Crystal & Space group & Case & Functional & Remark & Result & experiment \\
\hline
orthorhombic GaInP$_{2}$ & Cmmm, #65 & superlattice with a 1 + 1 repeat & SCAN0 & - & computed electronic band gap 2.61 eV & GaInP2 (alloy, F-43m): band gap = 1.9 eV (295 K) \\
hexagonal AgAl & P$\bar{6}$m2, #187 & superlattice with a 3 + 3 repeat & DFT-LDA & - & B$_{0}$ 107 GPa & - \\
NbCoSi & Pnma & - & DFT (PBEsol) & - & cell volume per atom 13.1 Å^3/atom & - \\
tetragonal Cu$_{2}$P$_{2}$SiSnZr$_{2}$ & P$\bar{4}$m2, #115 & - & hybrid DFT (HSE06) & - & formation energy from the elements -0.69 eV/atom & - \\
tetragonal GeO$_{6}$SiSr$_{2}$ & P4/mmm, #123 & superlattice with a 1 + 1 repeat & DFT (r2SCAN) & - & hole effective mass m$_{h}$* harmonically averaged over directions 0.941 m_0; median of the optical transition energies 11.33 eV & - \\
WPt & Pmma & - & LAK & - & cell volume per atom 15.5 Å^3/atom & - \\
CoNiCuAl3 & Pmma & 2 + 2 superlattice & DFT (PBEsol) & - & density ρ 6.080 g/cm^3; average nearest-neighbor distance 2.464 angstrom; lattice parameter along the a axis 12.30 angstrom; b-axis lattice constant 2.844 angstrom; cell parameter along the c axis 8.188 angstrom; average distance d$_{avg}$ from Ni to the 8 nearest atoms 2.492 angstrom & - \\
Ti3S & Cmcm & - & hybrid DFT (HSE06) & - & formation energy from the elements -0.93 eV/atom & - \\
A15 Mo$_{3}$Si & Pm$\bar{3}$n, #223 & - & PET-MAD-S 1.6 (machine-learned potential) & - & cell volume per atom 14.6 Å^3/atom & volume = 14.64 Å³/atom (diffraction) \\
monoclinic BrClO$_{4}$Sb$_{2}$Sr$_{2}$ & Pm, #6 & superlattice with a 1 + 1 repeat & MACE-MPA-0 (machine-learned potential) & - & B$_{0}$ 35 GPa & - \\
orthorhombic Ba$_{2}$NbO$_{6}$Ta & Pmma, #51 & superlattice with a 2 + 2 repeat & DFT (r2SCAN) & - & average distance d$_{avg}$ from Ta to the 6 nearest atoms 2.037 angstrom & - \\
tetragonal CoCrTi$_{2}$ & P4/mmm, #123 & - & DFT (PBEsol) & - & lattice parameter along the a axis 2.953 angstrom; cell parameter along the c axis 5.940 angstrom; density ρ 6.625 g/cm^3; average nearest-neighbor distance 2.561 angstrom; average distance d$_{avg}$ from Cr to the 8 nearest atoms 2.559 angstrom & - \\
SnGeS4 & I-4 & 1 + 1 superlattice & HLE17 & doubtful & hole effective mass m$_{h}$* harmonically averaged over directions 0.943 m_0 & - \\
orthorhombic AlRe$_{2}$V$_{2}$W & Imm2, #44 & superlattice with a 1 + 1 repeat & DFT-LDA & doubtful: it includes the strain energy of another functional's geometry & formation energy from the elements -0.05 eV/atom & - \\
La2AgPb & Fm-3m & - & hybrid DFT (HSE06) & - & cell volume per atom 30.3 Å^3/atom & - \\
tetragonal Ge$_{2}$HfSe$_{8}$Zr & I$\bar{4}$, #82 & - & DFT (r2SCAN) & - & formation energy from the elements -0.72 eV/atom & - \\
monoclinic NbSTa & P2$_{1}$/m, #11 & superlattice with a 2 + 2 repeat & r2SCAN+D3(BJ) & - & cell volume per atom 16.8 Å^3/atom & - \\
tetragonal CoMoTi$_{2}$ & P4/mmm, #123 & - & hybrid DFT (HSE06) & - & computed electronic band gap 0.00 eV & - \\
orthorhombic Ag$_{2}$InS$_{4}$Sc & P222$_{1}$, #17 & superlattice with a 2 + 2 repeat & DFT (r2SCAN) & - & formation energy from the elements -0.94 eV/atom & - \\
tetragonal Co$_{3}$GaSc$_{2}$Zr$_{2}$ & P4mm, #99 & superlattice with a 2 + 2 repeat & SOGGA11 & - & D(E) averaged from about 0.4 eV below to about 0.4 eV above E$_{F}$ 0.735 states/eV per atom; spin polarization around the Fermi energy 8.16 %; largest local spin magnetic moment μ$_{spin}$ 0.926 Bohr magnetons & - \\
CrFePt₆ & Pmma & superlattice period 2 + 2 & PBEsol+DMFT & - & maximum long-time d-shell magnetic moment in the paramagnetic phase 3.457 Bohr magnetons; maximum equal-time d-shell moment 3.717 Bohr magnetons & - \\
tetragonal CoMn$_{2}$RhZn$_{4}$ & P4/mmm, #123 & superlattice with a 2 + 2 repeat & DFT (PBEsol) & - & D(E) averaged from about 0.4 eV below to about 0.4 eV above E$_{F}$ 0.654 states/eV per atom; spin polarization around the Fermi energy -46.72 %; largest local spin magnetic moment μ$_{spin}$ 3.460 Bohr magnetons; MAE per atom (> 0 for easy axis) 0.019 meV atom⁻¹; uniaxial magnetocrystalline anisotropy constant K$_{u}$ (positive for easy axis) 0.236 MJ/m³; atomic orbital magnetic moment (most magnetic element) 0.017 Bohr magnetons & - \\
Al2S2Te & I41md & - & AM05 & - & CBM effective mass 0.43 m_0 & - \\
orthorhombic AgCuIrNb & Pmmm, #47 & - & PET-MAD-S 1.6 (machine-learned potential) & - & cell volume per atom 15.4 Å^3/atom & - \\